DFT results

PBE+D3(BJ) predicts that Ga$_3$InTe$_4$ (space group No. 156) has an elastic tensor component C$_{33}$ of 32.95 GPa, an elastic tensor component C$_{44}$ of 12.34 GPa and a Hill-averaged Poisson ratio of 0.234.
In the lab, Se (P3121) shows a C33 of 74.1 GPa (hexagonal, single crystal, 300 K), a C44 of 18.3 GPa (single crystal) and a Poisson's ratio of 0.27. PBE+D3 predicts that Se (space group No. 152) has an elastic tensor component C$_{33}$ of 87.11 GPa, an elastic tensor component C$_{44}$ of 25.88 GPa and a Hill-averaged Poisson ratio of 0.214.
PBE+D3(BJ) gives As$_2$Te$_2$ClI (space group No. 156) an elastic tensor component C$_{33}$ of 35.58 GPa, an elastic tensor component C$_{44}$ of 13.94 GPa and a Hill-averaged Poisson ratio of 0.243.
LDA gives TaF5 (space group I4/m) an elastic tensor component C$_{33}$ of 353.4 GPa, an elastic tensor component C$_{44}$ of 21.99 GPa and a Hill-averaged Poisson ratio of 0.226.
PBEsol gives Al$_2$InScN$_4$ (space group No. 111) an elastic tensor component C$_{33}$ of 241.0 GPa, an elastic tensor component C$_{44}$ of 91.17 GPa, a Hill-averaged Poisson ratio of 0.319, an isotropic aggregate V$_P$ of 7.620 km s⁻¹, an aggregate shear-wave velocity V$_S$ of 3.926 km s⁻¹ and a Debye temperature from elastic constants of 564.0 K.
PBEsol gives ZnCdS$_2$ (space group No. 156) (on the lattice of CdZnSe2) an elastic tensor component C$_{33}$ of 80.92 GPa and an elastic tensor component C$_{44}$ of 21.33 GPa.
PBE predicts that GaPO$_4$ (space group No. 82) has an elastic tensor component C$_{33}$ of 56.37 GPa, an elastic tensor component C$_{44}$ of 21.46 GPa, a Hill-averaged Poisson ratio of 0.201, an isotropic aggregate V$_P$ of 4.254 km s⁻¹, an aggregate shear-wave velocity V$_S$ of 2.604 km s⁻¹ and a Debye temperature from elastic constants of 342.5 K.
r2SCAN gives alpha-GaAgO$_2$ an elastic tensor component C$_{33}$ of 450.9 GPa, an elastic tensor component C$_{44}$ of 14.62 GPa and a Hill-averaged Poisson ratio of 0.359.
PBEsol gives V$_2$Sr$_3$O$_8$ (space group No. 166) an elastic tensor component C$_{33}$ of 214.5 GPa, an elastic tensor component C$_{44}$ of 31.37 GPa, a Hill-averaged Poisson ratio of 0.322, an isotropic aggregate V$_P$ of 5.506 km s⁻¹, an aggregate shear-wave velocity V$_S$ of 2.823 km s⁻¹ and a Debye temperature from elastic constants of 392.4 K.
PBEsol gives BiCdCaF (space group No. 129) an elastic tensor component C$_{33}$ of 61.56 GPa, an elastic tensor component C$_{44}$ of 17.15 GPa, a Hill-averaged Poisson ratio of 0.325, an isotropic aggregate V$_P$ of 3.167 km s⁻¹, an aggregate shear-wave velocity V$_S$ of 1.614 km s⁻¹ and a Debye temperature from elastic constants of 191.8 K.
PBEsol predicts that SnCdO$_2$ (space group No. 107) has an elastic tensor component C$_{33}$ of 166.5 GPa, an elastic tensor component C$_{44}$ of 19.83 GPa and a Hill-averaged Poisson ratio of 0.384.
LDA predicts that CdGe$_2$Br$_6$ (space group No. 164) has an elastic tensor component C$_{33}$ of 29.39 GPa, an elastic tensor component C$_{44}$ of 7.29 GPa and a Hill-averaged Poisson ratio of 0.297.